First-principles data

Crystal; Symmetry; Case; Theory; Remark; Result; experiment
orthorhombic CoLu2C4; Ibam; -; PBE; -; "lattice parameter a 7.403 Å; cell parameter along the b axis 9.295 Å; c-axis length 4.944 Å"; -
rhombohedral GaB3N2As2; R3m; -; PBEsol; -; "lattice parameter a 3.168 Å; c-axis length 30.90 Å; ρ 5.192 g/cm³; mean NN distance 1.849 Å"; -
MgHfSi2O7; C2; +3% uniaxial strain along [010]; PBE; -; "lattice parameter a 6.523 Å; cell parameter along the b axis 8.748 Å; c-axis length 4.706 Å; ρ 4.729 g/cm³; mean NN distance 1.723 Å; shortest Hf–neighbor distance in the first coordination shell 2.061 Å"; -
monoclinic V2PbO6; C2/m; +1.5% biaxial strain in the (001) plane; rev-vdW-DF2; -; "lattice parameter a 15.93 Å; cell parameter along the b axis 3.725 Å; c-axis length 9.418 Å; ρ 5.118 g/cm³; mean NN distance 1.808 Å; shortest V–neighbor distance in the first coordination shell 1.646 Å"; unstrained V2PbO6 (Pnma): density = 5.88 g/cm³
LaFe4P12; Im-3; -; PBEsol; -; "lattice parameter a 7.743 Å; ρ 5.251 g/cm³; mean NN distance 2.267 Å; shortest Fe–neighbor distance in the first coordination shell 2.223 Å; maximum first-shell bond length around iron 2.223 Å"; a = 7.832 Å (filled skutterudite), density = 5.08 g/cm³ (X-ray density, X-ray diffraction)
HfTi3N4; C2/m; -1% biaxial strain in the (100) plane; r2SCAN; -; "lattice parameter a 10.16 Å; cell parameter along the b axis 3.026 Å; c-axis length 5.257 Å; ρ 7.879 g/cm³; mean NN distance 2.111 Å; shortest N–neighbor distance in the first coordination shell 2.082 Å"; -
pilsenite (Bi4Te3); -; -; PBE+D3(BJ); -; "lattice parameter a 4.446 Å; c-axis length 41.52 Å; ρ 8.541 g/cm³; mean NN distance 3.101 Å"; a = 4.444 Å (powder XRD), density = 8.45 g/cm³ (pilsenite)
trigonal ordered Cd0.25Zn0.75Te; P3m1; -; PBE; -; "lattice parameter a 4.421 Å; c-axis length 14.61 Å; ρ 5.498 g/cm³; mean NN distance 2.693 Å; shortest Cd–neighbor distance in the first coordination shell 2.796 Å; maximum first-shell bond length around cadmium 2.838 Å"; -
trigonal Ni3Pt2Ge2Si3; P3m1; -; r2SCAN; -; "lattice parameter a 3.690 Å; c-axis length 12.89 Å; ρ 8.698 g/cm³; mean NN distance 2.393 Å; shortest Si–neighbor distance in the first coordination shell 2.322 Å; maximum first-shell bond length around silicon 2.605 Å"; -
tetragonal Fe4Mn; I4/mmm; +1% biaxial strain in the (001) plane; PBE; doubtful; "lattice parameter a 2.471 Å; c-axis length 18.80 Å; ρ 8.055 g/cm³; mean NN distance 2.471 Å; shortest Mn–neighbor distance in the first coordination shell 2.471 Å; maximum first-shell bond length around manganese 2.492 Å"; -
monoclinic NiPtGe2; P2_1/m; +0.75% biaxial strain in the (001) plane; PBEsol; -; "lattice parameter a 5.495 Å; cell parameter along the b axis 3.623 Å; c-axis length 5.943 Å; ρ 11.20 g/cm³; mean NN distance 2.395 Å; shortest Pt–neighbor distance in the first coordination shell 2.495 Å"; -
orthorhombic Mo2WSi6; C222; -; PBEsol; -; "lattice parameter a 4.577 Å; cell parameter along the b axis 7.922 Å; c-axis length 6.577 Å; ρ 7.578 g/cm³; mean NN distance 2.551 Å; shortest Si–neighbor distance in the first coordination shell 2.542 Å"; -